Computed values

[PBEsol, quasi-harmonic to first order] Ni2Y4C5 (Pmm2): mean linear thermal expansion at 300 K by PBEsol = 8.1 10⁻⁶/K, mean linear thermal expansion from 300 to 1000 K by PBEsol = 9.1 10⁻⁶/K, mean Grüneisen parameter at 300 K by PBEsol = 1.40, thermal pressure coefficient at 300 K by PBEsol = 3.35 MPa/K
[PBEsol, quasi-harmonic to first order] IrBaNaH6 (F-43m): mean linear thermal expansion at 300 K by PBEsol = 25.8 10⁻⁶/K, mean Grüneisen parameter at 300 K by PBEsol = 1.56
[PBEsol, quasi-harmonic to first order] Lu2Ni3B6 (Cmmm): mean linear thermal expansion at 300 K by PBEsol = 7.7 10⁻⁶/K, mean linear thermal expansion from 300 to 1000 K by PBEsol = 9.3 10⁻⁶/K, mean Grüneisen parameter at 300 K by PBEsol = 1.52, thermal pressure coefficient at 300 K by PBEsol = 4.67 MPa/K
[PBEsol, quasi-harmonic to first order] Cu3RhYb2 (R-3m): mean linear thermal expansion at 300 K by PBEsol = 14.1 10⁻⁶/K, mean linear thermal expansion from 300 to 1000 K by PBEsol = 14.9 10⁻⁶/K, mean Grüneisen parameter at 300 K by PBEsol = 1.76
[PBEsol, quasi-harmonic to first order] PtPd3Ca2As3 (Imm2): mean linear thermal expansion at 300 K by PBEsol = 8.3 10⁻⁶/K, mean linear thermal expansion from 300 to 1000 K by PBEsol = 8.8 10⁻⁶/K, mean Grüneisen parameter at 300 K by PBEsol = 1.26
[PBEsol, quasi-harmonic to first order] Hg6Er2Na (P6/mmm): mean linear thermal expansion at 300 K by PBEsol = 26.7 10⁻⁶/K, mean Grüneisen parameter at 300 K by PBEsol = 2.51, thermal pressure coefficient at 300 K by PBEsol = 4.61 MPa/K
[PBEsol, quasi-harmonic to first order] rock-salt ScAs (Fm-3m): mean linear thermal expansion at 300 K by PBEsol = 10.4 10⁻⁶/K, mean linear thermal expansion from 300 to 1000 K by PBEsol = 11.0 10⁻⁶/K, mean Grüneisen parameter at 300 K by PBEsol = 1.46
[PBEsol, quasi-harmonic to first order] molybdenum dihydride (P63mc): mean linear thermal expansion at 300 K by PBEsol = 5.3 10⁻⁶/K, mean linear thermal expansion from 300 to 1000 K by PBEsol = 8.2 10⁻⁶/K, mean Grüneisen parameter at 300 K by PBEsol = 1.27
[PBEsol, quasi-harmonic to first order] PdCaH2 (P4/mmm): mean linear thermal expansion at 300 K by PBEsol = 14.2 10⁻⁶/K, mean linear thermal expansion from 300 to 1000 K by PBEsol = 18.3 10⁻⁶/K, mean Grüneisen parameter at 300 K by PBEsol = 1.33
[PBEsol, quasi-harmonic to first order] BiTl3Hg (R3m): mean linear thermal expansion at 300 K by PBEsol = 34.1 10⁻⁶/K, mean Grüneisen parameter at 300 K by PBEsol = 2.59, thermal pressure coefficient at 300 K by PBEsol = 3.80 MPa/K
[PBEsol, quasi-harmonic to first order] hexagonal hafnium diboride: mean linear thermal expansion at 300 K by PBEsol = 4.9 10⁻⁶/K, mean linear thermal expansion from 300 to 1000 K by PBEsol = 6.5 10⁻⁶/K, mean Grüneisen parameter at 300 K by PBEsol = 1.37 [measured: linear thermal expansion coefficient 5.7 10⁻⁶/K]
[PBEsol, quasi-harmonic to first order] rock-salt ZrC (Fm-3m): mean linear thermal expansion at 300 K by PBEsol = 5.6 10⁻⁶/K, mean linear thermal expansion from 300 to 1000 K by PBEsol = 6.7 10⁻⁶/K, mean Grüneisen parameter at 300 K by PBEsol = 1.58, thermal pressure coefficient at 300 K by PBEsol = 3.87 MPa/K [measured: linear thermal expansion coefficient 6.7 10⁻⁶/K (fcc)]
[PBEsol, quasi-harmonic to first order] K2P3 (Fmmm): mean linear thermal expansion at 300 K by PBEsol = 37.4 10⁻⁶/K, mean Grüneisen parameter at 300 K by PBEsol = 1.46, thermal pressure coefficient at 300 K by PBEsol = 1.96 MPa/K
[PBEsol, quasi-harmonic to first order] BiCdLi (F-43m): mean linear thermal expansion at 300 K by PBEsol = 17.2 10⁻⁶/K, mean linear thermal expansion from 300 to 1000 K by PBEsol = 18.0 10⁻⁶/K, mean Grüneisen parameter at 300 K by PBEsol = 1.24
[PBEsol, quasi-harmonic to first order] Co12CeB6 (R-3m): mean linear thermal expansion at 300 K by PBEsol = 6.9 10⁻⁶/K, mean linear thermal expansion from 300 to 1000 K by PBEsol = 8.1 10⁻⁶/K, mean Grüneisen parameter at 300 K by PBEsol = 1.35, thermal pressure coefficient at 300 K by PBEsol = 4.78 MPa/K
[PBEsol, quasi-harmonic to first order] Ga8Ir4Ru4La (I4/mmm): mean linear thermal expansion at 300 K by PBEsol = 9.7 10⁻⁶/K, mean linear thermal expansion from 300 to 1000 K by PBEsol = 10.1 10⁻⁶/K, mean Grüneisen parameter at 300 K by PBEsol = 2.13, thermal pressure coefficient at 300 K by PBEsol = 5.64 MPa/K
[PBEsol, quasi-harmonic to first order] Ir2PrB2 (Fddd): mean linear thermal expansion at 300 K by PBEsol = 5.7 10⁻⁶/K, mean linear thermal expansion from 300 to 1000 K by PBEsol = 6.6 10⁻⁶/K, mean Grüneisen parameter at 300 K by PBEsol = 1.48
[PBEsol, quasi-harmonic to first order] Ru3Y2Si5 (Ibam): mean linear thermal expansion at 300 K by PBEsol = 7.7 10⁻⁶/K, mean linear thermal expansion from 300 to 1000 K by PBEsol = 8.4 10⁻⁶/K, mean Grüneisen parameter at 300 K by PBEsol = 1.66, thermal pressure coefficient at 300 K by PBEsol = 3.84 MPa/K
[PBEsol, quasi-harmonic to first order] AgLi (Pnma): mean linear thermal expansion at 300 K by PBEsol = 24.7 10⁻⁶/K, mean Grüneisen parameter at 300 K by PBEsol = 1.45
[PBEsol, quasi-harmonic to first order] YBe2Al2 (I4/mmm): mean linear thermal expansion at 300 K by PBEsol = 10.6 10⁻⁶/K, mean linear thermal expansion from 300 to 1000 K by PBEsol = 12.1 10⁻⁶/K, mean Grüneisen parameter at 300 K by PBEsol = 1.32, thermal pressure coefficient at 300 K by PBEsol = 2.90 MPa/K, thermal expansion along a at 300 K by PBEsol = 12.1 10⁻⁶/K, thermal expansion along b at 300 K by PBEsol = 12.1 10⁻⁶/K
[PBEsol, quasi-harmonic to first order] base-centered orthorhombic (BCO) nitinol: mean linear thermal expansion at 300 K by PBEsol = 10.1 10⁻⁶/K, mean linear thermal expansion from 300 to 1000 K by PBEsol = 10.8 10⁻⁶/K, mean Grüneisen parameter at 300 K by PBEsol = 1.63 [measured: TiNi (phase not stated): linear thermal expansion coefficient 6.6 10⁻⁶/K (martensite phase)]
[PBEsol, quasi-harmonic to first order] alpha-LiGaO2 (R-3m): mean linear thermal expansion at 300 K by PBEsol = 16.0 10⁻⁶/K, mean Grüneisen parameter at 300 K by PBEsol = 1.61, thermal expansion along a at 300 K by PBEsol = 12.8 10⁻⁶/K, thermal expansion along b at 300 K by PBEsol = 12.8 10⁻⁶/K, thermal expansion along c at 300 K by PBEsol = 22.2 10⁻⁶/K [measured: LiGaO2 (Pna21): linear thermal expansion coefficient 13.6 10⁻⁶/K (along c, 293 to 1423 K, high-temperature X-ray powder diffraction), linear thermal expansion coefficient 10.1 10⁻⁶/K (along a, 293 to 1423 K, high-temperature X-ray powder diffraction)]
[PBEsol, quasi-harmonic to first order] HfCu2Si2 (I4/mmm): mean linear thermal expansion at 300 K by PBEsol = 11.0 10⁻⁶/K, mean linear thermal expansion from 300 to 1000 K by PBEsol = 12.0 10⁻⁶/K, mean Grüneisen parameter at 300 K by PBEsol = 1.95, thermal pressure coefficient at 300 K by PBEsol = 5.19 MPa/K
[PBEsol, quasi-harmonic to first order] tin triphosphide (R-3m): mean linear thermal expansion at 300 K by PBEsol = 11.2 10⁻⁶/K, mean linear thermal expansion from 300 to 1000 K by PBEsol = 11.6 10⁻⁶/K, mean Grüneisen parameter at 300 K by PBEsol = 0.83, thermal pressure coefficient at 300 K by PBEsol = 1.52 MPa/K